DFT results

Crystal	Symmetry	System	Theory	Remark	Result	measured
ZrTi3Se8	P-4m2	+2% biaxial strain in the (100) plane	GFN1-xTB (tight binding)	-	volume per atom 23.7 Å³/atom	-
monoclinic ordered In0.25Ga0.25Al0.5As0.75Sb0.25	P21	at 3 GPa	PET-MAD-S 1.6 (machine-learned potential)	-	volume per atom 24.5 Å³/atom	-
TaMoSe4	-	freestanding sheet, +1.5% uniaxial strain in its plane, at right angles to a shortest lattice vector	DFT (PBE)	-	electron work function 5.42 eV	-
monoclinic Sc2YAlN4	Cm	-	DFT (PBEsol)	-	bulk modulus K 184 GPa	-
Al4TeSeS2	-	sheet	DFT (PBEsol)	-	calculated direct gap Eg,dir 1.299 eV	-
beta-CsCl	-	at 4 GPa	LAK	without LO-TO splitting	ω_max(Γ) 156 1/cm	CsCl (Pm-3m): highest zone-centre phonon 101 cm⁻¹ (film, far-infrared transmission)
CuZnPb2O6	R3	-	DFT (PBE)	-	ΔHf -0.85 eV per atom	-
NiCu2Al	F-43m	at 6 GPa	DFT (PBEsol)	-	volume per atom 11.2 Å³/atom	-
monoclinic KCu2CoF7	C2/c	-	PBE+U	-	magnetic moment 0.00 μB/atom	-
rhombohedral SrAl2HfO6	R32	-	DFT (PBEsol)	-	volume per atom 10.2 Å³/atom	-
cubic Mn9Zn7Sb8	Fm-3m	-	DFT (PBE)	-	volume per atom 17.8 Å³/atom	-
rhombohedral ordered Na0.5Li0.5NbO3	R3	+1% uniaxial strain along [0001]	DFT (PBEsol)	-	E_strain 0.524 meV/atom; uniaxial stress (tension positive) 1.738 GPa	-
tetragonal ordered Si0.5Ge2.5N4	I-4	+1% biaxial strain in the (001) plane	PET-OMAD-S (machine-learned potential)	-	E_strain 1.716 meV/atom; average in-plane normal stress (+ tensile, − compressive) 2.518 GPa	-
tetragonal HfSiSe	P4/nmm	+2% biaxial strain in the (001) plane	DFT (PBE)	-	lowest q = 0 optical phonon frequency ν_opt (minus sign if imaginary) 87.92 1/cm	-
NiCoPt2	Cmmm	-1% biaxial strain in the (010) plane	DFT (PBEsol)	-	D(E) averaged from about 0.2 eV below to about 0.2 eV above EF 1.246 states/eV per atom; mean magnitude of the group velocity on the Fermi surface 3.061 10⁵ m/s; spin polarization near the Fermi level -58.55 %; maximum local spin moment 1.834 μB; E_strain 2.969 meV/atom; average in-plane normal stress (+ tensile, − compressive) -3.659 GPa	-
trigonal ordered Mg0.5Zn0.5S0.5Se0.5	P3m1	-	DFT (r2SCAN)	-	hole effective mass (harmonic mean over directions) 0.462 m0	-